| Formula | Space group | Method | Volume [Å³/atom] | observed |
|---|---|---|---|---|
| WNi6Ga | P4/mmm | SevenNet-0 (machine-learned potential) | 11.7 | - |
| Ba$_6$NiCu | P$\bar{3}$1c, #163 | r2SCAN | 50.3 | - |
| YRhZn$_3$Cd | R3m, #160 | r2SCAN | 16.8 | - |
| Sr2RuH6 | Fm-3m | LDA | 11.5 | volume 12.19 Å³/atom (diffraction) |
| CoAg$_3$Al$_3$ | R3m, #160 | r2SCAN | 15.6 | - |
| Hf2PtSe4Te2 | Cm | rVV10 | 26.5 | - |
| NaAgAlBS$_4$ | C2, #5 | MACE-MPA-0 (machine-learned potential) | 19.6 | - |
| NaTaN$_2$ | R$\bar{3}$m, #166 | PET-MAD-S 1.6 (machine-learned potential) | 11.8 | - |
| Sc$_5$AgSe$_4$S$_4$ | Imm2, #44 | N12 | 22.6 | - |
| Sc$_6$Co$_3$As$_2$P | C2, #5 | vdW-DF3-opt2 | 16.8 | - |
| GeSi$_5$ | Pmn2$_1$, #31 | PBEsol | 20.4 | - |
| Mg$_6$InBi$_5$ | P$\bar{1}$, #2 | PET-MAD-S 1.6 (machine-learned potential) | 27.6 | - |